How well do first-principles methods describe Ba3Cu2Al2F16 (P21)?

Volume
- calculated, r²SCAN: 13.45 Å³/atom
- calculated, r2SCAN+U: 13.43 Å³/atom
- expt.: 13.51 Å³/atom (diffraction)